Simulation summary

* monoclinic MnCoSn<sub>2</sub> [No. 10]: DFT-r2SCAN DOS within ~0.4 eV of E<sub>F</sub> 0.589 states/eV per atom, spin polarization ratio near the Fermi energy -13.94 %, largest atomic spin magnetic moment 3.321 μB
* trigonal Hf<sub>2</sub>W<sub>2</sub>AlC<sub>3</sub> [No. 164], under biaxial strain of +1.5% in the (0001) plane: DFT-r2SCAN lattice constant a 3.250 Å, unit-cell parameter c 23.59 Å, density ρ 12.13 g/cc, nearest-neighbor distance averaged over all atoms 2.286 Å, distance from carbon to the closest atom in its first coordination shell 2.114 Å, distance from C to its farthest first-shell neighbor 2.354 Å
* MgO [P63mc]: MACE-MPA-0+D3(BJ) (machine-learned potential) wavenumber of the lowest-lying optical phonon at the Brillouin zone centre (negative if imaginary) 112.8 cm⁻¹
* trigonal Ag<sub>2</sub>InScO<sub>4</sub> [No. 164], under biaxial strain of +2% in the (0001) plane: DFT-PBEsol lattice constant a 3.295 Å, unit-cell parameter c 12.30 Å, density ρ 6.311 g/cc, nearest-neighbor distance averaged over all atoms 2.080 Å, distance from silver to the closest atom in its first coordination shell 2.049 Å, distance from Ag to its farthest first-shell neighbor 2.066 Å
* tetragonal Ca<sub>2</sub>ZrTiO<sub>6</sub> [No. 123], with the lattice vectors of Sr<sub>2</sub>ZrTiO<sub>6</sub>: rigid-ion Morse (force field) stiffness matrix element C44 78.83 GPa
* hexagonal Ba<sub>2</sub>Mn<sub>2</sub>Sb<sub>2</sub>O [No. 194], ε = -1.5% along [0001], all other strain components zero: PET-OMat-S (machine-learned potential) strain energy per atom 1.243 meV per atom, stress along the uniaxial loading direction (positive for tension) -0.918 GPa
* HfZrGe2O8 [P2], -0.5% biaxial strain in the (100) plane: PET-MAD-S 1.6 (machine-learned potential) strain energy per atom 0.401 meV per atom, mean in-plane stress σ<sub>∥</sub> (positive = tensile) -1.084 GPa
* Ti3Pd4NiSi8 [Pm]: DFT-PBE volume per atom 15 Å³/atom
* anti-CdCl2-type Cs2O [R-3m]: DFT-PBEsol electron effective mass 0.36 m₀
* tetragonal CaMnSe<sub>3</sub> [No. 87], +1.5% (110) biaxial strain, out-of-plane dimension fixed: DFT-PBE (remark: not the ground state; doubtful: the cell's symmetry or starting geometry may have kept it from a lower structure) nearest-neighbor distance averaged over all atoms 2.648 Å, distance from manganese to the closest atom in its first coordination shell 2.412 Å, distance from Mn to its farthest first-shell neighbor 2.438 Å
* fluorite-type Al<sub>2</sub>Cu [No. 225], under biaxial strain of +3% in the (001) plane: PET-OMat-S (machine-learned potential) strain energy per atom 12.05 meV per atom, mean in-plane stress σ<sub>∥</sub> (positive = tensile) 4.076 GPa
* PdSn4 [Ccce], -1.5% uniaxial strain along [001]: DFT-r2SCAN volume per atom 24 Å³/atom; vs measured: unstrained PdSn4 (Ccce): volume = 23.55 Å³/atom (diffraction)
* cubic Cs<sub>2</sub>PbCuBr<sub>6</sub> [No. 225]: PET-OMat-S (machine-learned potential) isotropic shear modulus μ (Hill approximation) 7.25 GPa, Hill-averaged Young's modulus 19.75 GPa, stiffness matrix element C11 29.98 GPa, stiffness matrix element C12 20.93 GPa, stiffness matrix element C44 9.94 GPa, Poisson's ratio ν<sub>H</sub> in the Hill approximation 0.363
* CsCl-type ruthenium monosilicide [No. 221], under biaxial strain of +2% in the (001) plane: DFT-PBE volume per atom 13 Å³/atom
* orthorhombic bismuth selenobromide [No. 62], +0.8% [100] uniaxial strain: PBE+D3(BJ) calculated E<sub>g</sub> (direct) 1.621 eV; vs measured: BiSeBr (Pnma): smallest direct gap = 1.54 eV (film, room-temperature photoluminescence peak)
* NaCl-type indium antimonide: MS2 DOS within ~0.2 eV of E<sub>F</sub> 0.606 states/eV per atom, isotropic shear modulus μ (Hill approximation) 10.51 GPa, Hill-averaged Young's modulus 29.72 GPa, stiffness matrix element C11 124.5 GPa, stiffness matrix element C12 23.55 GPa, stiffness matrix element C44 0.37 GPa; vs measured: InSb (zincblende, F-43m): shear modulus = 24.2 GPa (isotropic polycrystal average), Young's modulus = 61.9 GPa (isotropic polycrystal average)
* CuI, sheet: DFT-HSE06 calculated E<sub>g</sub> (direct) 3.368 eV
* rhombohedral PbZnSeTe [No. 160], with the lattice vectors of PbSnSeTe: DFT-PBE (remark: without LO-TO splitting) highest optical phonon frequency at Γ 160 cm⁻¹
* rhombohedral GaAl<sub>3</sub>O<sub>6</sub> [No. 148]: DFT-PBE calculated E<sub>g</sub> (direct) 4.606 eV; vs measured: GaAl3O6 (alloy, R-3c): band gap = 7.88 eV (film, XPS energy-loss onset)
* ZnSiO3 [R32], +2.4% uniaxial strain along [0001]: DFT-PBE (remark: doubtful) orientationally averaged effective hole mass (harmonic average) 1.335 m₀
* orthorhombic CrNO<sub>4</sub> [No. 63]: DFT (LDA) calculated bandgap energy 0.0 eV
* rhombohedral Ga<sub>6</sub>AlN<sub>3</sub>As<sub>4</sub> [No. 160], under biaxial strain of +2% in the (0001) plane: PBE+D3(BJ) strain energy per atom 7.327 meV per atom, mean in-plane stress σ<sub>∥</sub> (positive = tensile) 3.100 GPa
* trigonal MgZnSSe [No. 156]: DFT-PBE calculated E<sub>g</sub> (direct) 2.047 eV
* tetragonal IrWO<sub>5</sub> [No. 107]: DFT-PBEsol lattice constant a 5.255 Å, unit-cell parameter c 8.658 Å, density ρ 6.334 g/cc, nearest-neighbor distance averaged over all atoms 1.852 Å